Within DFT (PBEsol), Rh2Co (Cm) (spins parallel) is found to have a mean atomic volume of 12.7 Å^3/atom. As4Te3 (R-3m) (-0.8% biaxial strain in the (0001) plane) was studied in PET-OMAD-S (machine-learned potential), where its mean atomic volume equals 24.7 Å^3/atom. ordered Hf0.5Ti0.5Rh3In2 (Amm2) (+1% biaxial strain in the (001) plane) was studied in r2SCAN meta-GGA, where its mean atomic volume equals 16.5 Å^3/atom. TiTe2 (Cmce) was studied in rev-vdW-DF2, where its mean atomic volume equals 27.4 Å^3/atom. In the lab, TiTe2 (P-3m1) shows a volume of 26.76 Å³/atom (diffraction). NbMoB (Cmcm) was studied in PET-OMat-S (machine-learned potential), where its mean atomic volume equals 13.0 Å^3/atom. LiTlTiF6 (P312) (+3% biaxial strain in the (0001) plane) was studied in DFT (PBEsol), where its mean atomic volume equals 16.1 Å^3/atom. Within HSE06+D3(BJ), C8H6As2O2Te4 (P-1) (at 1.5 GPa) is found to have a mean atomic volume of 14.3 Å^3/atom. Within PET-OMAD-S (machine-learned potential), ordered ZnS0.625Se0.25Te0.125 (P3m1) (-1.5% biaxial strain in the (0001) plane) is found to have a mean atomic volume of 20.6 Å^3/atom. Within r2SCAN+D3(BJ), C18H22Al2O4Se2 (P-1) (at 1 GPa) is found to have a mean atomic volume of 9.9 Å^3/atom. In the lab, C18H22Al2O4Se2 (P-1) at ambient pressure shows a volume of 11.39 Å³/atom (163 K, diffraction). MgHg5S6 (C222) was studied in r2SCAN meta-GGA, where its mean atomic volume equals 25.5 Å^3/atom. ordered Mg0.25Zn0.75Se (Cc) was studied in PET-OMAD-S (machine-learned potential), where its mean atomic volume equals 23.3 Å^3/atom. Within r2SCAN+rVV10, Ta5Cr2 (C2/m) is found to have a mean atomic volume of 16.0 Å^3/atom. AlCrRh4Ga2 (P4/mmm) (at 3 GPa) was studied in r2SCAN meta-GGA, where its mean atomic volume equals 13.3 Å^3/atom. Within r2SCAN+D3(BJ), InGaTeS (Pm) (Pm order with 100% unlike pairs) is found to have a mean atomic volume of 28.4 Å^3/atom. Within DFT (PBEsol), K2Ti2O5 (C2/m) is found to have a mean atomic volume of 15.4 Å^3/atom. Within optPBE-vdW, Mo3VS7Te (Pm) is found to have a mean atomic volume of 19.5 Å^3/atom. PdCuSn4 (P4/mmm) was studied in DFT (PBEsol), where its mean atomic volume equals 22.0 Å^3/atom. Within PET-OMat-S (machine-learned potential), Ir8Ni (I4/mmm) is found to have a mean atomic volume of 14.2 Å^3/atom. Within SCAN+rVV10, AgGaS2 (P3m1) (+3% uniaxial strain along [11-20]) is found to have a mean atomic volume of 18.8 Å^3/atom. In experiments on unstrained AgGaS2 (I-42d), the volume is 21.30 Å³/atom (diffraction). Within r2SCAN+rVV10, CoPtSe4 (P2/c) is found to have a mean atomic volume of 19.1 Å^3/atom. Within PET-MAD-S 1.6 (machine-learned potential), Sc2Ru6C (Fm-3m) is found to have a mean atomic volume of 14.0 Å^3/atom. WCoSi (F-43m) was studied in r2SCAN meta-GGA, where its mean atomic volume equals 14.0 Å^3/atom. Within DFT (PBEsol), D022 NbAl3 (I4/mmm) (+1% biaxial strain in the (110) plane) is found to have a mean atomic volume of 15.9 Å^3/atom. Within r2SCAN meta-GGA, ordered In0.75Al0.25Sb0.25P0.5As0.25 (Ima2) (-1% biaxial strain in the (001) plane) is found to have a mean atomic volume of 26.9 Å^3/atom. Ti3MoCo2Cu2 (P4mm) was studied in SevenNet-l3i5 (machine-learned potential), where its mean atomic volume equals 13.7 Å^3/atom. ZrCoZn5 (P4/mmm) (-0.8% biaxial strain in the (001) plane) was studied in r2SCAN meta-GGA, where its mean atomic volume equals 15.5 Å^3/atom. Within DFT (PBEsol), CrFe2Ni9 (P4/mmm) is found to have a mean atomic volume of 10.6 Å^3/atom. Re4Fe2PtNi3 (P4mm) was studied in MACE-MPA-0 (machine-learned potential), where its mean atomic volume equals 13.1 Å^3/atom. C4N5S3 (P-1) was studied in HSE06+D3(BJ), where its mean atomic volume equals 13.5 Å^3/atom. Experiment gives C4N5S3 (P-1) a volume of 13.91 Å³/atom (293 K, diffraction). Within DFT (PBEsol), BaRhCoSnSi (Imm2) is found to have a mean atomic volume of 20.9 Å^3/atom. Within DFT (PBEsol), TaV7 (I4/mmm) is found to have a mean atomic volume of 13.6 Å^3/atom. Pb4Zn2N2AsP (Pm) was studied in MACE-MPA-0+D3(BJ) (machine-learned potential) (remark: doubtful: it relaxed to a cell whose proportions differ from the given one's by over 8%), where its mean atomic volume equals 22.4 Å^3/atom.